Simulation summary

Calculations on SrAl6HfO12 (No. 5) (under biaxial strain of -0.75% in the (001) plane) with SevenNet-l3i5+D3(BJ) (machine-learned potential) yield an energy relative to the unstrained cell of 0.565 meV/atom and a mean in-plane stress, positive in tension of -1.040 GPa.

With PBE+D3(BJ), we obtain for a sheet of MgCdCl4 (+1% uniaxial strain in its plane, at right angles to a shortest lattice vector) an ionization energy of 7.96 eV.

Calculations on Ti2CoCu (No. 123) with EAM (force field) (remark: without LO-TO splitting) yield a highest zone-center phonon frequency of 268 cm-1.

With PBEsol, we obtain for PtPd2NiSi2 (No. 156) a volume of 14.1 Å³/atom.

Calculations on ordered ReSSe0.5Te0.5 (No. 156) with HSE06 yield a calculated band gap of 0.00 eV.

With PBEsol, we obtain for SiO2 (No. 46) (under biaxial strain of -1.2% in the (001) plane) a volume of 17.7 Å³/atom. When unstrained SiO2 (P3221) is measured, the volume is 12.55 Å³/atom (diffraction).

With PBEsol, we obtain for spinel Mg2GeO4 a lattice constant a of 8.260 Å, a density of 4.366 g/cm³ and a mean distance to the nearest neighbour of 1.868 Å. Measurements on it find a = 8.248 Å (spinel) and a density of 4.389 g/cm³ (spinel, single crystal, 298 K).

With PBE+D3(BJ), we obtain for ordered Mg0.75Zn0.25SiN2 (No. 1) a calculated band gap of 3.79 eV.